Computed values

Formula; Space group; System; Theory; Remark; Result; lab value
SrSnS2; P21/c; -; r2SCAN+D3(BJ)-ATM; -; mean atomic volume 26.1 A^3/atom; -
ditantalum boride (Ta₂B); I4/mcm; -; PBEsol; -; mean atomic volume 13.4 A^3/atom; volume 13.56 Å³/atom (diffraction)
RuPd; R-3m; -; r2SCAN; -; "density of electronic states g(E) within roughly 0.2 eV on either side of the Fermi level 1.329 states/eV per atom; Fermi-surface average of v_F 4.046 10⁵ m/s; E − E(P4/mmm) -46.56 meV per atom"; -
Ga3 Hf3 Ta2; P6₃/mcm; -; PET-OMat-S (machine-learned potential); -; mean atomic volume 18.6 A^3/atom; -
Cr1 Fe1 Ni2; P4mm; -; r2SCAN; doubtful; mean atomic volume 10.9 A^3/atom; -
C1 Cr1 Hf1 N1; R3m; -; MACE-MPA-0 (machine-learned potential); -; mean atomic volume 10.0 A^3/atom; -
Ni2Cu3; R-3m; +3% uniaxial strain along [0001]; MACE-MPA-0 (machine-learned potential); -; mean atomic volume 11.7 A^3/atom; -
NbW; Pm-3m; -; PBEsol; -; "theoretical density 13.98 g/cm^3; mean nearest-neighbour distance 2.774 Å; lattice parameter a 3.203 Å; average distance from the W site to its 8 nearest neighbors 2.774 Å"; -
Mo1 Se6 Te1; P4/mmm; -; PBE; -; density of electronic states g(E) within roughly 0.2 eV on either side of the Fermi level 0.718 states/eV per atom; -
C1 Ga1 Ge1 Nb1; R3m; -; PBEsol; -; "theoretical density 6.371 g/cm^3; mean nearest-neighbour distance 2.090 Å; lattice parameter a 3.225 Å; unit-cell edge length c 21.47 Å; mean distance between the Nb site and its first-shell neighbors 1.939 Å"; -
CsCl-type TiRu; -; biaxially strained by -1.6% in the (110) plane; r2SCAN; -; "density of electronic states g(E) within roughly 0.2 eV on either side of the Fermi level 0.240 states/eV per atom; Fermi-surface average of v_F 6.881 10⁵ m/s; strain energy 9.693 meV per atom; mean biaxial stress (tension positive) -7.048 GPa"; -
Si4 Ta1 V2 Zr1; Pmm2; -; PBE; doubtful: it includes the strain energy of another functional's geometry; formation energy -0.31 eV atom⁻¹; -
Ga3 N4 Sb1; Pm; -; PBE; doubtful; density of electronic states g(E) within roughly 0.2 eV on either side of the Fermi level 0.062 states/eV per atom; -
ScCu2InO4; C2/m; +1.5% uniaxial strain along [001]; r2SCAN; -; conduction-band effective mass 0.54 mₑ; -
Ba2 La1 O6 Ta1; Fm3̄m; -; HSE06; -; computed band-gap energy 4.99 eV; -
Cu1 O10 Sn4 Zn1; Amm2; -; r2SCAN; -; conduction-band effective mass 0.26 mₑ; -